First-principles data

Calculations on InAlS3 (Cm) (-3% uniaxial strain along [010], other dimensions held) with PBE+D3(BJ) (remark: without LO-TO splitting) yield a top optical phonon of 414 cm-1. With PBE, we obtain for zinc-blende aluminium antimonide (remark: without LO-TO splitting) a top optical phonon of 305 cm-1. Experimentally, AlSb (F-43m) has a highest zone-centre phonon of 319 cm⁻¹ (infrared reststrahlen reflectivity). Calculations on an atomically thin sheet of BiSbBr6 with PBEsol (remark: without LO-TO splitting) yield a top optical phonon of 200 cm-1. With AM05, we obtain for ordered LaSb0.25As0.75 (Pm-3m, #221) (remark: without LO-TO splitting) a top optical phonon of 162 cm-1. Calculations on trigonal elemental selenium (P3121, #152) with PET-MAD-S 1.6+D3(BJ) (machine-learned potential) (remark: without LO-TO splitting) yield a top optical phonon of 220 cm-1. In the lab, it shows a highest zone-centre phonon of 233 cm⁻¹ (trigonal, vibrational spectroscopy). With PBEsol, we obtain for ordered BaZr0.5Ti0.5O3 (P4mm, #99) (started as Cm) (remark: without LO-TO splitting) a top optical phonon of 747 cm-1. Calculations on ordered Ge0.25Si0.75 (C2, #5) (-4.5% biaxial strain in the (001) plane) with GFN1-xTB (tight binding) (remark: without LO-TO splitting) yield a top optical phonon of 506 cm-1. Experiment gives Ge0.25Si0.75 (diamond-type random alloy, Fd-3m) a highest zone-centre phonon of 502 cm⁻¹ (film, 300 K, Raman scattering). Calculations on TiSiC2 (P3m1) with MACE-MPA-0 (machine-learned potential) (remark: without LO-TO splitting) yield a top optical phonon of 700 cm-1. Calculations on Co2OS (P-6m2, #187) (at 2.5 GPa) with PET-OMat-S (machine-learned potential) (remark: without LO-TO splitting) yield a top optical phonon of 358 cm-1. With optB88-vdW, we obtain for an atomically thin sheet of hafnium silicon telluride (HfSiTe) (remark: without LO-TO splitting) a top optical phonon of 324 cm-1. Calculations on LaLuAl2O6 (P4/mmm) with PBE (remark: without LO-TO splitting) yield a top optical phonon of 818 cm-1. With PBEsol, we obtain for zirconium(IV) silicate (ZrSiO4) (F-43m, #216) (remark: without LO-TO splitting) a top optical phonon of 1049 cm-1. When ZrSiO4 (zircon, tetragonal, I41/amd) is measured, the highest zone-centre phonon is 1008 cm⁻¹ (Raman spectroscopy). With rev-vdW-DF2, we obtain for strontium digallide (SrGa2) (P6/mmm, #191) (remark: without LO-TO splitting) a top optical phonon of 221 cm-1. With PET-MAD-S 1.6 (machine-learned potential), we obtain for SbTaC2 (P63mc) (remark: doubtful: it relaxed to a cell whose proportions differ from the given one's by over 8%; without LO-TO splitting) a top optical phonon of 753 cm-1. Calculations on Co2Pd3Ni3Ge8 (Pm) with SevenNet-0 (machine-learned potential) (remark: without LO-TO splitting) yield a top optical phonon of 269 cm-1. With PET-OMAD-S (machine-learned potential), we obtain for ordered Cd0.25Zn0.75S0.5Se0.5 (P3m1, #156) (remark: without LO-TO splitting) a top optical phonon of 313 cm-1.